DFT results

Q: What does DFT-HSE06 give for the (101) surface plane of tetragonal Pd4 Rh1 Zn5 (P4/mmm) (5.9 Å thin film)?
A: The calculated Eg is 0.00 eV.

Task: estimate the DFT-HSE06 result for CoNiAu2Sn8 (I4/mmm).
Answer: calculated Eg 0.00 eV

Task: estimate the HISS result for the (110) surface plane of cubic Be1 O1 (F-43m) (10.8 Å thin film).
Answer: calculated Eg 8.26 eV
Experiment gives bulk Be1 O1 (P63mc) a band gap of 10.59 eV (ground-state structure, not zinc-blende).

Task: estimate the DFT-PBEsol result for spinel MnNi2O4.
Answer: calculated Eg 0.00 eV

Task: estimate the DFT-HSE06 result for the (010) surface plane of monoclinic Rh1 V4 (C2/m) (4.1 Å thin film).
Answer: calculated Eg 0.00 eV

Task: estimate the DFT-HSE06 result for the (110) surface plane of monoclinic Br1 F2 Hg1 Rb1 (P2_1/m) (15.6 Å thin film).
Answer: calculated Eg 3.87 eV

Task: estimate the optPBE-vdW result for rhombohedral Fe1 Mn1 Ni2 (R3m) (remark: doubtful).
Answer: calculated Eg 0.00 eV

Q: What does DFT-PBEsol give for the (10-11) surface plane of rhombohedral C3 V4 (R-3m) (10.0 Å thin film)?
A: The calculated Eg is 0.00 eV.

Task: estimate the DFT-HSE06 result for the (001) surface plane of orthorhombic As1 Cu5 Pt6 (Immm) (17.6 Å thin film).
Answer: calculated Eg 0.00 eV

Task: estimate the DFT-HSE06 result for the (110) surface of MgAgP (F-43m) (10.7 Å film).
Answer: calculated Eg 0.68 eV

Q: What does DFT-PBEsol give for the (100) surface of SrLaGe4 (I-4m2) (11.2 Å film)?
A: The calculated Eg is 0.00 eV.

Task: estimate the sX-LDA result for a two-dimensional (2D) nanosheet of rhombohedral Pb1 Te2 Zn1 (R3m) (number of layers: 1).
Answer: calculated Eg 1.61 eV

Task: estimate the DFT-HSE06 result for triclinic Al1 Ga1 Hg1 Se2 Te2 (P1).
Answer: calculated Eg 1.86 eV

Task: estimate the DFT-HSE06 result for monoclinic C3 Ge3 Si4 (Cm).
Answer: calculated Eg 0.00 eV

Task: estimate the HISS+SOC result for the (010) surface plane of monoclinic Cd2 O4 Sn1 (C2/m) (8.2 Å thin film).
Answer: calculated Eg 2.96 eV

Task: estimate the DFT-HSE06 result for the (110) surface plane of tetragonal Be1 N2 O1 Sr3 (P4/mmm) (13.2 Å thin film).
Answer: calculated Eg 1.78 eV

Q: What does DFT-r2SCAN give for LaSnO2Br (Fmm2)?
A: The calculated Eg is 2.59 eV.

Task: estimate the DFT (LDA) result for orthorhombic As3 Fe2 Ti4 (Amm2).
Answer: calculated Eg 0.00 eV

Task: estimate the TPSS result for monoclinic Ga1 In1 S3 (Cc).
Answer: calculated Eg 1.58 eV
As measured, Ga1 In1 S3 (P61) has a band gap of 2.73 eV (imaging spectroscopic ellipsometry).

Task: estimate the HISS+SOC result for the (11-20) surface plane of rhombohedral ordered Cd0.8Hg0.2S0.8Se0.2 (R3m) (8.3 Å thin film).
Answer: calculated Eg 2.64 eV

Q: What does DFT-HSE06 give for the (001) surface plane of monoclinic C2 Fe1 Y2 (C2/m) (5.6 Å thin film)?
A: The calculated Eg is 0.00 eV.

Q: What does HSE06+D3 give for a two-dimensional (2D) nanosheet of trigonal S3 Sc2 (P-3m1) (3L)?
A: The calculated Eg is 2.77 eV.
Measurements on bulk S3 Sc2 (Fddd) find a band gap of 2.8 eV.

Task: estimate the DFT-PBEsol result for MgCdZn4P4 (C2/m).
Answer: calculated Eg 0.00 eV

Q: What does DFT-HSE06 give for monoclinic Al1 Ga2 O6 Sc1 (C2/c)?
A: The calculated Eg is 4.94 eV.

Q: What does DFT-r2SCAN give for the (10-10) surface plane of trigonal Al2 Cu1 Ru3 (P-3m1) (3.6 Å thin film)?
A: The calculated Eg is 0.00 eV.

Task: estimate the r²SCAN+D4 result for triclinic ordered In0.5Ga0.5As0.5P0.5 (P1).
Answer: calculated Eg 1.08 eV

Q: What does DFT-r2SCAN give for the (10-11) surface plane of rhombohedral Ge2 Mg2 Rh3 (R-3m) (10.9 Å thin film)?
A: The calculated Eg is 0.00 eV.

Task: estimate the DFT-r2SCAN result for orthorhombic Cl1 La1 Se1 (Pnma).
Answer: calculated Eg 1.71 eV

Q: What does evGW0@PBEsol give for monoclinic Se1 Sn1 Te1 (C2)?
A: The calculated Eg is 0.75 eV.

Q: What does HSEsol give for monoclinic C2 Ca1 N2 S2 (C2/c)?
A: The calculated Eg is 4.50 eV.

Q: What does HSE12s give for the (10-10) surface plane of hexagonal Co1 Ge1 W1 (P-62m) (10.4 Å thin film)?
A: The calculated Eg is 0.00 eV.

Task: estimate the HSE12 result for rhombohedral Bi2 Ge1 Se4 (R-3m).
Answer: calculated Eg 1.02 eV